Calculated properties

high cristobalite (SiO2) (+1.2% [001] uniaxial strain) was studied in PBE+D3(BJ), where its m_e* equals 0.59 m_0. As measured, SiO2 (amorphous) has an electron mass of 0.5 m_e (film, tunnelling effective mass, thermally grown thin oxide, Fowler-Nordheim tunnelling). Within GGA-PBEsol, orthorhombic Na2TeO3 [Pma2, no. 28] (-0.75% [100] uniaxial strain) is found to have a m_e* of 0.95 m_0. Within r²SCAN, cubic K2SnCl6 [Fm-3m, no. 225] is found to have a m_e* of 0.41 m_0. Within revTPSS, rhombohedral Ge3Si11 [R3m, no. 160] (remark: doubtful: the gap is so narrow that the bands may be inverted) is found to have a m_e* of 0.27 m_0. Within GGA-PBEsol, rhombohedral ZnZrBr6 [R-3, no. 148] is found to have a m_e* of 0.84 m_0. TaSbO5 [Cmcm] was studied in GGA-PBEsol, where its m_e* equals 0.47 m_0. rhombohedral MgZnO2 [R-3m, no. 166] (under uniaxial strain of +2.4% in the [0001] direction, other dimensions fixed) was studied in GGA-PBEsol, where its m_e* equals 0.25 m_0. rhombohedral Sc2InGaO6 [R3, no. 146] (+2.4% [11-20] uniaxial strain) was studied in GGA-PBEsol, where its m_e* equals 0.38 m_0. trigonal K3NaTe2O6 [P-3, no. 147] (-1.2% equibiaxial strain in (0001)) was studied in PBE+D3(BJ), where its m_e* equals 1.18 m_0. Within GGA-PBEsol, tetragonal PbAl2HfO6 [P4/mmm, no. 123] (at p = 4 GPa) is found to have a m_e* of 0.48 m_0. Within GGA-PBE, tetragonal Ca2ZrTiO6 [P4mm, no. 99] is found to have a m_e* of 0.79 m_0. orthorhombic Li3TaO4 [Pmn2_1, no. 31] (+0.5% [001] uniaxial strain) was studied in GGA-PBEsol, where its m_e* equals 0.67 m_0. Within GGA-PBE, cubic SrTiO3 [Pm-3m] (-1.5% uniaxial strain along [111]) is found to have a m_e* of 0.56 m_0. In the lab, SrTiO3 (Pm-3m) shows an electron mass of 1.8 mₑ (roughly, a density-of-states mass, at light doping, below 9 K, from the electronic specific heat, on Nb-doped single crystals). trigonal Mg2Pb2Se3Te [P3m1, no. 156] was studied in LDA, where its m_e* equals 0.65 m_0. Zn4SnSiO8 [F-43m] was studied in revTPSS, where its m_e* equals 0.23 m_0. Within r²SCAN, monoclinic TiWO5 [Pm, no. 6] (+2% equibiaxial strain in (001)) (remark: doubtful) is found to have a m_e* of 0.81 m_0. Within r²SCAN+rVV10, orthorhombic Hf3GeO8 [Pmmm, no. 47] is found to have a m_e* of 0.37 m_0. trigonal BeCd3S2Se2 [P3m1, no. 156] (+1% equibiaxial strain in (11-20), other strain components zero) was studied in GLLB-SC, where its m_e* equals 0.17 m_0. orthorhombic AlBN2 [Pmm2, no. 25] was studied in GLLB-SC, where its m_e* equals 0.50 m_0. Within GGA-PBEsol, defect chalcopyrite HgGa2S4 [I-4, no. 82] (+2% [001] uniaxial strain) is found to have a m_e* of 0.18 m_0. Within GGA-PBE, monoclinic Sc2GeSiO7 [Cm, no. 8] (+1.6% equibiaxial strain in (010)) is found to have a m_e* of 2.50 m_0. cubic K2SeBr6 [Fm-3m, no. 225] (at p = 2 GPa) was studied in GGA-PBE, where its m_e* equals 0.30 m_0. tetragonal Li6CdO4 [P4_2/nmc, no. 137] (lattice parameters set to Li6ZnO4 values) was studied in PBEsol+U, where its m_e* equals 0.54 m_0. orthorhombic Al3GaSb2As2 [Cmm2, no. 35] was studied in SCAN, where its m_e* equals 0.13 m_0. monoclinic PbNiCl4 [C2/m, no. 12] was studied in rev-vdW-DF2 (remark: doubtful), where its m_e* equals 1.43 m_0. Within GGA-PBEsol, anti-K2NiF4-type Ba4As2O is found to have a m_e* of 0.19 m_0. TiO2(B) (+0.75% equibiaxial strain in (100)) was studied in GFN1-xTB (tight binding) (remark: doubtful), where its m_e* equals 2.48 m_0. Experimentally, unstrained TiO2 (anatase, I41/amd) has an electron mass of 1 m_e (single crystal). Within GFN1-xTB (tight binding), orthorhombic NbReMo2Se8 [Imm2, no. 44] (remark: doubtful: it relaxed to a cell whose proportions differ from the given one's by over 8%) is found to have a m_e* of 1.98 m_0. tetragonal Pb2ZrTiO6 [P4/mmm, no. 123] was studied in r²SCAN (remark: doubtful), where its m_e* equals 0.80 m_0. Within GGA-PBEsol, rhombohedral Li2TaNbO6 [R-3, no. 148] is found to have a m_e* of 0.60 m_0. Within GGA-PBEsol, orthorhombic BaPbTi2O6 [Pmm2, no. 25] (-1.5% equibiaxial strain in (001)) (remark: doubtful) is found to have a m_e* of 0.68 m_0. Within GGA-PBE, hexagonal HfC [P6_3mc, no. 186] is found to have a m_e* of 0.42 m_0.